vdW-DF gives Hf2TaSe6 [R-3] (+1.6% biaxial strain in the (0001) plane) a calculated band gap of 0.00 eV.
PBE0 predicts that Ge4 S1 Se3 [Pm] (-2% uniaxial strain along [010]) has a calculated band gap of 2.07 eV. Experimentally, GeS0.25Se0.75 (alloy, Pnma) has a band gap of 1.27 eV (nanostructure, diffuse reflectance).
WC gives RbNbO3 [R3m] a calculated band gap of 2.83 eV.
LDA gives S4 Se2 Sn2 Zr1 [Cm] a calculated band gap of 0.40 eV.
PBEsol+SOC gives TiFeNiZn [F-43m] a calculated band gap of 0.00 eV.
B1WC gives Ba3 Ge2 O6 Sr1 [P-3m1] (-1% biaxial strain in the (10-10) plane) a calculated band gap of 3.21 eV.
GW (G0W0@PBE) predicts that O3 Y2 [Pbca] (on the lattice of In2O3) has a calculated band gap of 6.13 eV. When unstrained O3 Y2 (cubic, Ia-3) is measured, the band gap is 5.6 eV.
HSE06 gives Au1 S4 Sc1 Sn1 [Imma] a calculated band gap of 0.64 eV.
PBEsol gives alpha-MnMoO4-type CrVO4 (at 3 GPa) a calculated band gap of 0.41 eV. Measurements on CrVO4 (phase II) at ambient pressure find a band gap of 2.6 eV.
HSE06 gives Cs1 Na2 P1 [Fm-3m] a calculated band gap of 1.60 eV.
HSE06 gives Al1 Au1 Sc1 [P-62m] (on the lattice of ScAuIn) a calculated band gap of 0.00 eV.
HSE06+D3 predicts that F6 Mo1 [P-31m] has a calculated band gap of 6.04 eV.